Computed values

Li₂BaZn₂ [R3̄m] by r²SCAN => enthalpy of formation -0.13 eV/atom
Na11Te4F3 [I4mm] by r²SCAN (remark: without LO-TO splitting) => highest optical phonon frequency at Γ 328 cm^-1
Tl₂PtAs₂S₆ [P3̄] by r²SCAN, averaged at 300 K => ⟨mh*⟩ 1.84 m0
Ba2H2Te [P-3m1] by r²SCAN+rVV10 => enthalpy of formation -1.17 eV/atom
K₂VF₇ [Cmme] by HSE06 => theoretical energy gap 3.58 eV
Pd₂CdIn₃ [Pmma] by a learned potential, quasi-harmonic to first order, on a structure that the potential relaxed and DFT didn't => αL (directional avg., 300 K, ML potential) 13.3 ppm/°C, average coefficient of linear thermal expansion between 300 and 1000 K from a machine-learned interatomic potential 13.6 ppm/°C, mean Grüneisen constant at 300 K using a machine-learned force field 1.87, constant-volume temperature derivative of pressure at 300 K from a machine-learned force field 3.56 MPa/K, linear thermal expansion coefficient along the a axis at 300 K from a machine-learning potential 13.3 ppm/°C, MLIP-predicted axial thermal expansion coefficient αb at 300 K 13.5 ppm/°C
BiInSe₂I [R3m] by HSE06 => theoretical energy gap 1.43 eV
Tl₄SnS₄ [P2₁/c] by r²SCAN+rVV10 => cell volume per atom 28.2 Å^3/atom; vs measured: volume 28.52 Å³/atom (293 K, diffraction)
NaCaAs [Pnma] by r²SCAN+rVV10 => decomposition energy (negative if stable) -29 meV/atom
sodium hydride (NaH) [P6₃/mmc] by HSE06 => theoretical min. direct gap 3.73 eV
La₂TeI₂ [R3̄m] by PBEsol => logarithmic average phonon frequency ω_log 7.3 meV, London magnetic penetration depth of the defect-free crystal 85 nm, superconducting coherence length in the clean limit 3194 nm, λ⟨ω²⟩ 39 meV²
beta-zirconium diantimonide by r²SCAN, for the best-conducting or the mean polarisation => lowest plasmon energy ħω_p (highest-conductivity or averaged polarization) 16.84 eV